Simulation summary

According to LDA, GeSi9C2 (No. 6) (remark: doubtful: it includes the strain energy of another functional's geometry) has a formation energy of 0.17 eV/atom.

According to HSE06@PBE, Mo4SeTe7 (No. 6) (+3% biaxial strain in the (001) plane, other dimensions held) has a calculated VBM–CBM gap of 0.88 eV.

At the GW (G0W0@PBE) level, GeTiO3 (No. 38) shows a calculated lowest direct band-gap energy E_dir of 4.186 eV.

According to HSE06@PBE, W2SSe3 (No. 164) has a calculated VBM–CBM gap of 1.01 eV.

According to PBE, a sheet of TlGaTe2 (-1.5% uniaxial strain in its plane, at right angles to a shortest lattice vector) (remark: doubtful) has an ionisation energy of 4.53 eV.

At the PBE level, Ag2BeSiO4 (Pc) (remark: doubtful: it includes the strain energy of another functional's geometry) shows a formation energy of -1.66 eV/atom.

In the lab, SrSnO3 (perovskite, Pnma) shows an optical gap of 4.06 eV. According to PBEsol, cubic perovskite strontium stannate (remark: doubtful) has a calculated VBM–CBM gap of 1.43 eV.

At the HSEsol level, Ba2AlTaO6 (Fm-3m) shows a calculated lowest direct band-gap energy E_dir of 5.043 eV.

At the LAK level, CaLa2FeO6 (No. 148) shows a largest on-site spin moment of 1.898 μ_B.

At the AM05 level, GeSi5N8 (No. 6) (remark: doubtful: it includes the strain energy of another functional's geometry) shows a formation energy of -1.06 eV/atom.

Measurements on Ba2ZrTiO6 (alloy, Pm-3m) find a band gap of 3.3 eV (diffuse reflectance). According to HSE06, Ba2ZrTiO6 (No. 123) has a calculated VBM–CBM gap of 3.33 eV.

According to MACE-MPA-0 (machine-learned potential), AlSc2Ga3N6 (No. 156) (-1% uniaxial strain along [0001]) has a strain energy E_s of 1.270 meV atom⁻¹ and a uniaxial tensile stress (negative in compression) of -3.997 GPa.

According to TPSS, BaMg2Bi2 (No. 164) has a calculated lowest direct band-gap energy E_dir of 0.664 eV.

At the PET-OMAD-S (machine-learned potential) level, V2CP MAX phase shows a formation energy of -0.80 eV/atom.

According to r²SCAN, Y3Al4N7 (No. 12) has an average Al-site bond length (6 nearest neighbors) of 2.149 Å.

At the rev-vdW-DF2 level, WMoP2I2 (Pmc21) shows a density of states within about 0.4 eV of the Fermi energy of 0.607 states/eV per atom.